Compound; Symmetry; Case; Method; Remark; Volume per atom [Å³/atom]; experiment
hexagonal close-packed Ir; -; -; r2SCAN meta-GGA; -; 14.4; Ir (Fm-3m): volume 14.15 Å³/atom (diffraction)
WVSSe₃; P3m1; under biaxial strain of +3% in the (0001) plane; PBE+D3(BJ); -; 19.8; -
CdAu₂Co₄Li; Pmmm; -; PET-OMat-S (machine-learned potential); -; 14.4; -
HfSn2SiO8; Cmmm; +1.5% biaxial strain in the (001) plane; GGA-PBE; -; 11.8; -
Ruddlesden-Popper ZrSr₂O₄; I4/mmm; ε_[110] = -0.5%, uniaxial; rigid-ion Morse (force field); -; 15.8; -
Sc2PbZrO6; P4/mmm; -; GGA-PBE; -; 13.0; -
ZrPbO₃; P4mm; under biaxial strain of +3.6% in the (100) plane; SevenNet-0+D3(BJ) (machine-learned potential); -; 15.6; unstrained ZrPbO3 (Pbam): volume 14.25 Å³/atom (300 K, diffraction)
Hg₃Cd₅Te₈; Pm; under biaxial strain of -3% in the (010) plane; Stillinger-Weber (force field); -; 32.8; -
Ga5As4Sb; Imm2; -; GGA-PBEsol; -; 23.8; -
Sc₂YLaO₆; R32; -; SevenNet-0 (machine-learned potential); -; 13.2; -
Re₂Se₃Te; P3̄m1; -; optB88-vdW; -; 22.7; -
HgAgO; P4/mmm; under 2.5 GPa pressure; GGA-PBEsol; -; 16.9; -
GeSi₃C₄; Pmm2; under 2 GPa pressure; DFT-LDA; -; 10.8; -
Ge₂CO₂; I4̄m2; under biaxial strain of -2.4% in the (001) plane; PBE+D3(BJ); -; 12.0; -
ZrHfGe₂O₈; Pmm2; -; GGA-PBEsol; -; 10.4; -
AgHf₂; I4/mmm; -; GGA-PBEsol; doubtful; 19.8; -